(001)-oriented C11b NbSi2 surface, 12.2 Å thin film by GGA-PBEsol -> workfunction 4.37 eV; vs lab value: NbSi2 (P6222): work function = 4.2 eV
(001)-oriented Co2Ni3 surface (space group Immm), 18.4 Å thin film by LDA -> workfunction 4.29 eV
(11-20)-oriented VMoN2 surface (space group P6_3/mmc), 5.6 Å thin film by r²SCAN -> workfunction 3.94 eV
(110)-oriented VN surface (space group F-43m), 13.8 Å thin film by LDA -> workfunction 4.85 eV; vs lab value: VN (Fm-3m): work function = 3.56 eV
(001)-oriented HfTiSi4 surface (space group P2/c), 9.1 Å thin film by GGA-PBE -> workfunction 4.64 eV
Cr (space group Im-3m), (111) surface, 8.9 Å film by r²SCAN -> workfunction 4.18 eV; vs lab value: Cr (α, bcc, Im-3m): work function = 4.5 eV
bcc Fe (space group Im-3m), (001) surface, 11.3 Å film by RPBE -> workfunction 3.20 eV; vs lab value: work function = 4.67 eV ((001) face)
Re3Co (space group P63/mmc), (10-10) surface, 4.6 Å film by GGA-PBEsol -> workfunction 4.83 eV